PET-OMat-S (machine-learned potential) run on CaZn2GaSi (I4mm, tetragonal) finished: heat of formation = -0.34 eV per atom
DFT-PBEsol run on tetragonal HfO2 finished: static εr = 81.8 [measured: HfO2 (phase not stated): static permittivity = 24]
DFT-PBEsol run on Ta2TiB6 (P6/mmm, hexagonal) finished: heat of formation = -0.89 eV per atom
r2SCAN+D3(BJ)-ATM run on LiAg4F5 (I4/m, tetragonal) finished: theoretical lowest direct bandgap = 0.655 eV
HSE06+BSE run on Pb2AlTaO6 (Fm-3m) finished: index of refraction at 589 nm (excitons included) = 2.699
DFT-HSE06 run on PbSnO3 (R-3, rhombohedral) (remark: doubtful: it relaxed to a cell whose proportions differ from the given one's by over 8%) finished: average volume per atom = 18.6 A^3/atom [measured: PbSnO3 (Fd-3m): volume = 15.39 Å³/atom (diffraction)]
MACE-MPA-0 (machine-learned potential) run on MnRuBi4 (P2/m, monoclinic) (remark: not the ground state) finished: arithmetic mean of the Voigt and Reuss shear moduli = 26.17 GPa, Hill Young's modulus EH = 68.25 GPa, Poisson's ratio (Voigt–Reuss–Hill average) = 0.304, polycrystalline longitudinal elastic wave velocity vl = 2.936 km/s, polycrystalline transverse sound velocity = 1.559 km/s, elastic Debye temperature θD = 176.2 K
DFT-r2SCAN run on In5P3Sb2 (R3m, rhombohedral) (remark: doubtful) finished: c-axis lattice thermal conductivity at room temperature = 8.833 W m⁻¹ K⁻¹
r2SCAN+rVV10 run on KFeO6Cl (P312, trigonal) (remark: doubtful) finished: mh* (harmonic average over directions) = 2.053 m_0
DFT-PBEsol run on AuSn2Sb (R-3m, rhombohedral) finished: intrinsic resistivity at 300 K = 13.8 μΩ-cm
DFT-r2SCAN run on Rb2AuCl (R-3m) finished: lowest zone-center optical phonon frequency (negative if imaginary) = 53.90 cm^-1, mean clamped-ion dielectric constant = 2.947, polarization-averaged long-wavelength refractive index = 1.717, refractive index difference ne − no = -0.070
PET-OMat-S (machine-learned potential) run on Ca3W2P6 (I4/mmm, tetragonal) finished: average volume per atom = 22.5 A^3/atom